Within PBEsol, the Al2 As3 Ga1 (1 0 0) surface [Imm2] (film thickness 8.0 Å) is found to have a mean nearest-neighbor separation of 2.443 Å, a film thickness (nucleus to nucleus) of 6.546 Å and a shortest nearest-neighbor distance of 2.431 Å.

Within PBEsol, neutral interstitial F (Fᵢ) in Ge1 O4 Si1 [P2₁] (periodic cell with 24 atoms) is found to have a total spin magnetic moment of the cell of 1 μ_B and a max. atomic spin moment ms of 0.373 μ_B.

In the lab, undoped GeO2 (rutile, P42/mnm) shows a band gap of 4.68 eV (10 K, optical absorption). A neutral F interstitial in alpha-cristobalite GeO2 [P41212] (24-atom cell) was studied in HSE06@PBE (remark: doubtful), where its calculated largest eigenvalue gap in the neighborhood of the Fermi level equals 2.650 eV.

Neutral antisite Si on the Ge sublattice (SiGe) (site 1 of 2) in Ge1 Si3 [R3m] (32-atom host supercell, Si-rich regime) was studied in PBE, where its E_form equals 0.0 eV.

The neutral Nb vacancy (VNb) in 1T-niobium(IV) sulfide [P3̄m1] (biaxial ε∥ = +1% on (0001), 27 atoms/cell) was studied in PBE+D3(BJ), where its average DOS within approximately ±0.4 eV of the Fermi level equals 0.388 states/eV per atom.

Within PBEsol+D3(BJ), the Al2 As3 Ga3 P2 (1 0 0) surface [Imm2] (film thickness 8.0 Å) (remark: doubtful: it includes the strain energy of another functional's geometry) is found to have a γ_surf of 1.0 J m-2.

Within PBE, Ga-site Ru (RuGa) (site 2 of 4) in Al1 Ga4 In3 P8 [Pm] (1/8 substitution) is found to have a cell length a of 6.961 Å, a lattice parameter b of 4.008 Å, a unit cell dimension c of 13.21 Å, a mean distance between the dopant and its 4 nearest neighbours of 2.292 Å and a relative variation of the volume per atom of -0.685 %.

Within r²SCAN, Mg3Cd2Be2ZnS8 [P2] is found to have a mean interatomic distance between zinc and its 4 nearest neighbouring atoms of 2.376 Å and a mean interatomic distance between beryllium and its 4 nearest neighbouring atoms of 2.160 Å.

the molybdenum monophosphide (112̄0) surface [P6̄m2] (film thickness 4.8 Å) was studied in PBEsol, where its work function equals 4.8 eV.

Within PET-OMat-S (machine-learned potential), a sheet of CoSBr [Pmmn] (1 layer) (remark: doubtful: it includes the strain energy of another functional's geometry) is found to have a heat of formation of -0.5 eV/atom.

Within PBE, Cd1 S4 Zn3 [P4̄3m] is found to have a cell length a of 5.557 Å.

Al1 In1 N3 Sc1 [P2₁/m] was studied in MACE-MPA-0+D3(BJ) (machine-learned potential), where its V/N equals 11 A^3/atom.